First-principles data

crystal; symmetry; method; remark; result; measured
LiMnH3; R3c; DFT (r2SCAN); -; magnetization M 0.0 μ_B/atom; -
ThSiO4; I41/a; r2SCAN+rVV10; -; magnetization M 0.0 μ_B/atom; -
SrI2; Pbca; HSEsol; -; average volume per atom 41 Å^3/atom; volume = 41.45 Å³/atom (diffraction)
ThTi2N4; P21; DFT (r2SCAN); -; magnetization M 0.0 μ_B/atom; -
RbNa3GeO3; P21; DFT (r2SCAN); -; "mass per unit volume 2.91 g/cm^3; signed distance to the hull of all other phases (positive above) 91 meV per atom; atomisation energy per atom 3.55 eV per atom"; -
EuRhSi; I41md; DFT (r2SCAN); -; "shear elastic modulus 24 GPa; Young's modulus (Y) 66 GPa"; -
RaOs2O6; P63/mcm; DFT (r2SCAN); the magnetic order is undecided; magnetization M 0.0 μ_B/atom; -
brannerite-type MgV2O6; -; r2SCAN+U; -; ΔE_f -2.5 eV per atom; formation enthalpy = -526.19 kcal/mol (298 K)
In9Pb2Bi9; R3m; DFT (r2SCAN); -; magnetization M 0.0 μ_B/atom; -
SnAs2Te4; R3m; r2SCAN+rVV10; -; average volume per atom 29 Å^3/atom; -
Cs2NiPdF6; P4/mmm; r2SCAN+U; -; "maximum magnetic moment on an individual atom 1.73 μ_B; μ_0M 0.00 T; ferromagnetic stabilization energy relative to the lowest competing magnetic order -192 meV per magnetic atom"; -
SrIr2Ga2; I4/mmm; DFT (r2SCAN); -; "mass per unit volume 10.52 g/cm^3; signed distance to the hull of all other phases (positive above) 93 meV per atom; atomisation energy per atom 4.92 eV per atom; N(E_F) 0.37 per eV per atom"; -
KMn4PCl6; F-43m; r2SCAN+U; -; magnetization M 0.0 μ_B/atom; -
MnV4O5; Cm; r2SCAN+U; -; "maximum magnetic moment on an individual atom 4.01 μ_B; μ_0M 0.00 T; Fermi-level spin polarization magnitude 0.0 %"; -
Ni3Bi2S2; F222; DFT (r2SCAN); -; "mass per unit volume 8.45 g/cm^3; signed distance to the hull of all other phases (positive above) 55 meV per atom; atomisation energy per atom 3.75 eV per atom; N(E_F) 0.33 per eV per atom"; Ni3Bi2S2 (parkerite, Pmc21): density = 8.4 g/cm³
RuCl2F2; P21/c; r2SCAN+rVV10; -; average volume per atom 20 Å^3/atom; -
LiLuO2; R-3m; DFT (PBE); -; magnetization M 0.0 μ_B/atom; -
Cs2Sn3Se7; P1; r2SCAN+rVV10; -; "mass per unit volume 4.81 g/cm^3; signed distance to the hull of all other phases (positive above) 36 meV per atom; atomisation energy per atom 3.32 eV per atom"; Cs2Sn3Se7 (monoclinic, C2/c): density = 3.6 g/cm³ (single crystal, X-ray density)
BeB2S4; I-4; DFT (r2SCAN); -; "shear elastic modulus 77.8 GPa; Young's modulus (Y) 184 GPa"; -
1T-NiTe2; -; DFT (r2SCAN); -; "shear elastic modulus 20 GPa; Young's modulus (Y) 53 GPa"; -
Cs5I4Br; P4/mmm; r2SCAN+rVV10; -; ΔE_f -1.8 eV per atom; -
BaLaON; P21/c; DFT (PBE); -; ΔE_f -1.8 eV per atom; -
BaPt3Al4; P4/mmm; DFT (r2SCAN); -; average volume per atom 20 Å^3/atom; -
LiSn; Fd-3m; DFT (r2SCAN); -; "mass per unit volume 4.52 g/cm^3; signed distance to the hull of all other phases (positive above) 181 meV per atom; atomisation energy per atom 2.57 eV per atom; N(E_F) 0.30 per eV per atom"; -
Fe3GeO6; R3; r2SCAN+rVV10; -; theoretical lowest direct bandgap 0.20 eV; -
TiTcAl6; P4/mmm; DFT (r2SCAN); the magnetic order is undecided; "maximum magnetic moment on an individual atom 0.90 μ_B; μ_0M 0.00 T; Fermi-level spin polarization magnitude 0.0 %; ferromagnetic stabilization energy relative to the lowest competing magnetic order -1 meV per magnetic atom"; -
Ra2Sr(O2)3; C2/m; hybrid DFT (HSE06); -; average volume per atom 17 Å^3/atom; -
NbRhSn; F-43m; hybrid DFT (HSE06); -; theoretical band gap E_g 1.3 eV; -
Mg5Al2Po3Se5; Cm; hybrid DFT (HSE06); -; theoretical band gap E_g 2.5 eV; -
Lu3Ni3Al3H2; P-62m; DFT (r2SCAN); -; ΔE_f -0.6 eV per atom; -
BaSmRu; Pbcm; DFT (PBEsol); 4f moments left out; magnetization M 0.0 μ_B/atom; -
NaZn4Sb2As; R-3m; DFT (r2SCAN); -; average volume per atom 23 Å^3/atom; -